Simulation summary

- CsTl2NbO4 (Pmn21): r2SCAN+rVV10 V/N 23.4 A^3/atom
- CoIn₃ (Pnma): r2SCAN V/N 19.8 A^3/atom [lab value: CoIn3 (P42/mnm): volume = 20.68 Å³/atom (diffraction)]
- KEuFeO3 (Cmcm): r2SCAN+U V/N 17.8 A^3/atom
- PrNiGe2 (Cmcm): r2SCAN V/N 18.8 A^3/atom
- YbCr₂Si₂ (I4/mmm): r2SCAN V/N 16.9 A^3/atom
- SrAg₂Ga₆ (Immm): r2SCAN V/N 20.6 A^3/atom
- La₂Co₃CuGe₄ (P4̄m2): r2SCAN V/N 17.6 A^3/atom
- FeNi14Si (P4/mmm): r2SCAN V/N 10.6 A^3/atom
- La₂MoO₆ (C2/c): r2SCAN V/N 14.8 A^3/atom [lab value: La2MoO6 (I-42m): volume = 14.85 Å³/atom (diffraction)]
- ZrV₂Ru₅B₂ (P4/mbm): r2SCAN V/N 12.9 A^3/atom
- CdPu₄O₁₂ (C2/m): r2SCAN V/N 16.5 A^3/atom
- SrGa₂O(BO₃)₂ (R32): r2SCAN V/N 14.6 A^3/atom [lab value: SrGa2O(BO3)2 (Cmcm): volume = 11.67 Å³/atom (diffraction)]